Calculated properties

CrNiPt6 (P4/mmm) / r2SCAN / volume 15 Å³ per atom
Ta2TiW5 (I4/mmm) / r2SCAN / volume 16 Å³ per atom
Ba2LaO6Os (Fm-3m) / r2SCAN / volume 16 Å³ per atom
Ga4Ge2RuY2 (I4/mmm) / r2SCAN / volume 19 Å³ per atom
Cd7H2O22P4Se2 (P21/c) / r2SCAN / volume 13 Å³ per atom; vs lab value: volume = 13.00 Å³/atom (293 K, diffraction)
AcAs2Cu2Li (P-3m1) / r2SCAN / volume 19 Å³ per atom
Bi2GaLa (P6/mmm) / r²SCAN+rVV10 / volume 29 Å³ per atom; vs lab value: volume = 29.10 Å³/atom (295 K, diffraction)
Ca4GaIn2 (R-3m) / r2SCAN / volume 31 Å³ per atom
Ir4RuW5 (P4/mmm) / r2SCAN / volume 15 Å³ per atom
IKO6Sn (P312) / r2SCAN / volume 16 Å³ per atom
O5TeW (Cc) / r2SCAN / volume 14 Å³ per atom
C2CsHgO6 (C2/c) / r2SCAN / volume 17 Å³ per atom